First-principles data

When tetragonal ClFYb (P4/nmm, no. 129) is calculated with DFT-PBEsol (remark: doubtful: two programs disagree under PBEsol), the mean electron effective mass is 0.48 m_e.
We ran DFT-PBEsol on cubic Mn-Co-In compound Mn2CoIn (F-43m, no. 216) (remark: doubtful) and found that its volume is 13.3 Å³/atom.
We ran HSE12s on Hf4BP3 (Pm-3m) and found that its density of states within about 0.2 eV of the Fermi level is 0.266 states/eV per atom.
We ran DFT-PBEsol on triclinic Ge3NiPt2Ti2Zr (P1, no. 1) (P1 site ordering, fraction of unlike pairs = 50%) and found that its formation energy is -0.86 eV/atom.
When MgCd3S3Se (Pmmm) is calculated with DFT-r2SCAN, the volume is 20.4 Å³/atom.
Experimentally, CH4N2S (Pnma) has a volume of 11.27 Å³/atom (diffraction). We ran PET-OMat-S+D3(BJ) (machine-learned potential) on thiourea (CH4N2S) (Pnma, no. 62) and found that its volume is 10.5 Å³/atom.
We ran r2SCAN+rVV10 on monoclinic S6SeSn4Te (Pm, no. 6) and found that its theoretical band gap is 0.00 eV.
We ran DFT-PBEsol on tetragonal Ta-Mn-Ni compound Ta2MnNi (P4/mmm, no. 123) (with the lattice vectors of Ta2MnRu) and found that its mean distance to the nearest neighbour is 2.660 Å and its mean distance from the Ni site to its 14 nearest neighbours is 2.859 Å.
When rhombohedral Br2Pb2Se (R-3m, no. 166) is calculated with rev-vdW-DF2, the bulk modulus is 22 GPa.
In experiments on unstrained TiH2 (fcc, Fm-3m), the density is 3.75 g/cm³. When fluorite-type titanium dihydride (uniaxially strained by +1% along [110]) is calculated with DFT-r2SCAN, the density is 3.889 g/cm³, the mean distance to the nearest neighbour is 1.900 Å, the shortest distance from Ti to its first shell of neighbours is 1.900 Å, the longest distance from Ti to its first shell of neighbours is 1.914 Å and the mean transverse strain is -0.744 %.
We ran DFT-HSE06 on Mn2MoN (R-3m) (remark: not the ground state; doubtful: it includes the strain energy of another functional's geometry) and found that its formation energy is 0.37 eV/atom.
When NbPtSSe3 (P3m1) is calculated with rVV10, the bulk modulus is 43 GPa.
We ran DFT-r2SCAN on hexagonal dichromium nitride and found that its density of states within about 0.2 eV of the Fermi level is 0.980 states/eV per atom.
We ran mBEEF on tetragonal Ag2MnSe4Si (I-4, no. 82) (remark: doubtful: it includes the strain energy of another functional's geometry) and found that its formation energy is -0.47 eV/atom.
We ran HSE06@PBE on InAl3N4 (Pm) and found that its theoretical smallest direct gap is 3.328 eV.
We ran EAM (force field) on monoclinic Co-Cu-Ni compound Co4Cu5Ni (P2/m, no. 10) and found that its lowest optical phonon at the zone centre (negative if imaginary) is 73.39 cm⁻¹.